According to GFN1-xTB (tight binding), GaAl5As6 (Pmm2) has a volume per atom of 22.0 A^3/atom.

According to PBE+D3(BJ), zirconium chloride (ZrCl4) (P2/c) (remark: doubtful) has a volume per atom of 27.6 A^3/atom. Experimentally, it has a volume of 27.82 Å³/atom (diffraction).

At the PBEsol level, the (110) surface of ScPdZnAl (F-43m) (11.3 Å film) shows a WF of 4.06 eV.

According to PBE, a nanosheet of Pd2TeSeS2 has a formation energy of -0.25 eV per atom.

According to PBEsol, Pb3Cd2Te5 (C2/m) has a shortest nearest-neighbor distance of 3.002 Å.

According to PBEsol, HfSnSi2O8 (Immm) has a bulk elastic modulus of 249 GPa.

According to SevenNet-l3i5 (machine-learned potential), Ni3Al4(001) surface (C2/m) (13.6 Å thick layer) has an E_surf of 1.54 J/m².

At the LDA level, LaY3Se4 (Pm-3m) shows a bulk elastic modulus of 90 GPa.